Calculated properties

SnSiGe2 (P3m1), +0.8% biaxial strain in the (0001) plane / PET-OMat-S (machine-learned potential) / volume: 26.1 Å³ per atom
Na2GeO3 (Cmc21), +0.75% biaxial strain in the (001) plane / PBE / volume: 14.7 Å³ per atom [experiment: unstrained Na2GeO3 (Cmc21): volume = 13.78 Å³/atom (diffraction)]
Al2AsSb (R3m) / PBE / volume: 26.8 Å³ per atom
NaZn<sub>2</sub>Ge<sub>2</sub> (I4/mmm, #139) / PBE+D3(BJ) / volume: 19.0 Å³ per atom
LuSc2AlN4 (I-4m2) / PET-MAD-S 1.6 (machine-learned potential) / volume: 11.1 Å³ per atom
InPb (Pm-3m, #221) / PET-OMAD-S (machine-learned potential) / volume: 28.1 Å³ per atom
gallium sesquitelluride (Cc, #9) / PET-MAD-S 1.6 (machine-learned potential) / volume: 32.0 Å³ per atom
Pt<sub>3</sub>Pb<sub>2</sub>TeS (R3m, #160), -1% axial strain in the [0001] direction / PBE / volume: 23.9 Å³ per atom